Calculated properties

Hf3SnSe3Te5 (space group P3m1), at 3 GPa by r2SCAN+D3(BJ) -> density of states within about 0.4 eV of the Fermi energy 0.196 states/eV per atom
Sn2Pt3S5Se5 (space group P3m1, trigonal), at 4 GPa by rev-vdW-DF2 -> average volume per atom 19.7 Å³/atom
BeCu2GeS4 (space group I-4, tetragonal) by r²SCAN -> average volume per atom 17.1 Å³/atom
ZrGaAl2 (space group P4/mmm, tetragonal) by GGA-PBEsol -> density of states within about 0.2 eV of the Fermi energy 0.467 states/eV per atom, mean Fermi speed 6.802 10⁵ m/s, isotropic shear modulus μ (Hill approximation) 57.80 GPa, VRH Young's modulus 146.8 GPa, C11 177.4 GPa, C12 84.42 GPa
Mg4SnSiO8 (space group P3m1, trigonal) by HSE -> a 6.030 Å, cell length c 5.010 Å, theoretical density 3.916 g/cm³, mean NN distance 1.854 Å
3R-TaS2, +1% biaxial strain in the (0001) plane, other dimensions held by r2SCAN+D3(BJ) -> mean NN distance 2.475 Å, minimum first-shell distance around S 2.474 Å, first-shell S bond distance (max.) 2.477 Å
C9H3Cl2NO2S (space group C2/c, monoclinic), at 1.5 GPa by rVV10 -> average volume per atom 11.8 Å³/atom; vs experiment: C9H3Cl2NO2S (C2/c) at ambient pressure: volume = 13.11 Å³/atom (120 K, diffraction)
Ti2NbMo3 (space group R-3m) by PET-MAD-S 1.6 (machine-learned potential) -> frequency of the lowest Γ-point optical mode (negative values denote imaginary frequencies) 164.6 cm^-1
Ag2CdSiS3Te (space group Cm, monoclinic) by HSE -> theoretical bandgap energy 1.57 eV
2H-TaTe2 by GGA-PBEsol -> density of states within about 0.2 eV of the Fermi energy 0.960 states/eV per atom
Ba6NiAu (space group P-31c, trigonal) by HSE -> average volume per atom 52.0 Å³/atom
Ca5PdAg4 (space group P4/mmm, tetragonal), +0.5% uniaxial strain along [100] by LDA -> average volume per atom 22.2 Å³/atom